First-principles data

DFT-LDA run on CdIn2Se2Te2 (#5) finished: volume = 30 Å³/atom
DFT (PBEsol) run on ZrRh2Zn (#225) finished: volume = 15 Å³/atom
DFT (PBEsol) run on Cs3LaSc2S6 (#8) finished: volume = 27 Å³/atom
SevenNet-0 (machine-learned potential) run on TiVGe (#25) (remark: doubtful: it relaxed to a cell whose proportions differ from the given one's by over 8%) finished: volume = 15 Å³/atom
r²SCAN+rVV10 run on CuBi2F8 (C2/m) finished: volume = 14 Å³/atom
PET-OMat-S+D3(BJ) (machine-learned potential) run on BeHg2STe2 (#186) finished: volume = 27 Å³/atom
hybrid DFT (HSE06) run on Cr2Sn (I4/mmm) finished: volume = 14 Å³/atom
DFT (r2SCAN) run on BaMgSnSe4 (P4/nbm) finished: volume = 32 Å³/atom
vdW-DF3-opt1 run on HfZr3Ag2 (#99) finished: volume = 21 Å³/atom
DFT (PBEsol) run on Mg2Zn3S3Te2 (#160), uniaxial [1-100] strain of -1% finished: volume = 24 Å³/atom
DFT (PBEsol) run on Hf2SiP3 (#115) finished: volume = 16 Å³/atom
DFT (r2SCAN) run on ZrNbMo (#107) finished: volume = 19 Å³/atom
DFT-LDA run on ditungsten boride (#140), uniaxial [100] strain of +4.5% finished: volume = 12 Å³/atom; vs observed: unstrained W2B (I4/mcm): volume = 12.26 Å³/atom (diffraction)
N12-SX run on Cd2Hg2Se3Te (#156) finished: volume = 31 Å³/atom
DFT-LDA run on AgCuMgSiSe4 (#82) finished: volume = 23 Å³/atom
AM05 run on α-Ti (P63/mmc), +1.2% biaxial strain in the (10-10) plane finished: volume = 17 Å³/atom; vs observed: unstrained Ti (P63/mmc): volume = 17.64 Å³/atom (diffraction)